orthorhombic MoPt₂ in Immm, uniaxial [010] strain of -1%
functional: r2SCAN meta-GGA
lattice constant a: 2.771 Å
lattice constant b: 3.916 Å
lattice constant c: 8.332 Å
density: 17.86 g/cm³
mean distance to the nearest neighbour: 2.732 Å
shortest distance from Mo to its first shell of neighbours: 2.757 Å
measured: MoPt2 (Immm): a = 2.748, b = 3.915, c = 8.238 Å (diffraction, on the paper's own axes)

rhombohedral NaLa₂TaO₆ in R3
functional: r2SCAN meta-GGA
lattice constant a: 5.850 Å
lattice constant c: 14.22 Å
density: 6.828 g/cm³
mean distance to the nearest neighbour: 2.095 Å
mean distance from O to its nearest neighbour: 1.993 Å

Mg2Cd3Se3Te2 in R3m, -2.4% uniaxial strain along [0001]
functional: HSE06 hybrid DFT
lattice constant a: 4.454 Å
lattice constant c: 52.73 Å
density: 4.828 g/cm³
mean distance to the nearest neighbour: 2.648 Å
shortest distance from Te to its first shell of neighbours: 2.744 Å
longest distance from Te to its first shell of neighbours: 2.811 Å

orthorhombic zinc silicon nitride in Pna2₁
functional: r2SCAN meta-GGA
lattice constant a: 5.235 Å
lattice constant b: 6.253 Å
lattice constant c: 5.022 Å
density: 4.908 g/cm³
mean distance to the nearest neighbour: 1.812 Å
shortest distance from Zn to its first shell of neighbours: 2.029 Å
measured: a = 5.246, b = 6.28, c = 5.022 Å (powder XRD, on the paper's own axes)